Computed values

EAM (force field) gives TiTaNi2Al4 (Pmm2) (-1% uniaxial strain along [001]) (remark: doubtful: it relaxed to a cell whose proportions differ from the given one's by over 8%) an energy relative to the unstrained cell of 0.280 meV/atom and a uniaxial stress, positive in tension of -0.567 GPa.
HSE03 predicts that Sr3SeTe2 (C2/m) has a calculated band gap of 2.3 eV.
DFT (PBEsol) gives Pt5Al (P-62m) a volume of 15 Å³ per atom.
PET-OMat-S (machine-learned potential) gives In2Ga2N3Sb (R3m) (at 8 GPa) (remark: without LO-TO splitting) a highest zone-center phonon frequency of 624 cm⁻¹.
HSE06 hybrid DFT predicts that ScLa2Y (I-4m2) (remark: doubtful: the average over energy may be far from the value at the Fermi level itself, and can even change the other way) has a density of states within about 0.2 eV of the Fermi level of 1.539 states/eV per atom.
evGW0@r2SCAN predicts that GaAl5PAs5 (P3m1) (-1.2% biaxial strain in the (0001) plane) has a calculated smallest direct gap of 2.615 eV.
DFT (PBEsol) predicts that Mg3Zn2Te5 (I-4m2) (+1.5% uniaxial strain along [001]) has a static dielectric constant of 9.
TPSS predicts that Si6GeCSn4 (C2) has a calculated band gap of 0.0 eV.
vdW-DF-cx predicts that CaN2Cl2 (C2/m) has a volume of 26 Å³ per atom.
rVV10 predicts that Ag2HfI6 (R-3) (remark: doubtful) has a mean electron effective mass of 0.82 electron masses.
r2SCAN meta-GGA predicts that Na2InGaSe4 (I-42m) has a calculated band gap of 1.2 eV.
DFT (PBEsol) predicts that Pb3SnS4 (R-3m) (remark: without LO-TO splitting) has a highest zone-center phonon frequency of 233 cm⁻¹.
DFT (PBEsol) predicts that monoclinic wolframite-type CuWO4 (P2/c) (+2% biaxial strain in the (010) plane) (remark: not the ground state) has a largest spin moment on one atom of 0.607 μB and an energy relative to the unstrained cell of 4.277 meV/atom. In the lab, unstrained CuWO4 (triclinic cuproscheelite, P-1) shows an ordered moment of 0.67 μB (for Cu).
HSE06 hybrid DFT gives In2Al3As4Bi (R3m) (remark: doubtful: it includes the strain energy of another functional's geometry) a formation energy of -0.4 eV per atom.
r2SCAN meta-GGA predicts that ZrRuRhGa (F-43m) (remark: doubtful) has an electron-phonon coupling constant λ of 0.035 and an electrons' mean free path at 300 K of 67.44 nm.
r2SCAN meta-GGA gives Cd5Cu (P4/mmm) (on the lattice of Au5Cu) a lowest optical phonon at the zone centre (negative if imaginary) of 52.27 cm⁻¹.
rVV10 gives MgCd2Cl6 (C2/m) (remark: without LO-TO splitting) a highest zone-center phonon frequency of 285 cm⁻¹.
r2SCAN meta-GGA gives MoTaW4 (Cmmm) (remark: without LO-TO splitting) a highest zone-center phonon frequency of 247 cm⁻¹.
HSE06 hybrid DFT predicts that CsNaCdSe2 (I-4m2) has a calculated smallest direct gap of 2.244 eV.
HSE06 hybrid DFT predicts that WC-type zirconium monosulfide (P-6m2) (+2% biaxial strain in the (10-10) plane) (remark: without LO-TO splitting) has a highest zone-center phonon frequency of 322 cm⁻¹.
Stillinger-Weber (force field) predicts that CdZn3Se3Te (R3m) has a lowest optical phonon at the zone centre (negative if imaginary) of 45.02 cm⁻¹.
DFT (PBEsol) predicts that BaSr2BPO3 (P63mc) has a static dielectric constant of 13.
r2SCAN+SOC predicts that CaYPt2Cd (C2) has a density of states within about 0.4 eV of the Fermi level of 0.436 states/eV per atom.
HSE06+BSE predicts that rhombohedral boron nitride (+2% uniaxial strain along [11-20], other dimensions held) has a binding energy of the lowest direct exciton of 0.833 eV, an energy of the lowest bright exciton of 5.084 eV and a refractive index at 589 nm with excitons of 2.224. In the lab, unstrained BN (4-coordinated) shows a refractive index of 2.117 (at 589 nm). In the lab, unstrained BN (hexagonal, P63/mmc) shows an exciton binding energy of 130 meV, or 0.13 eV.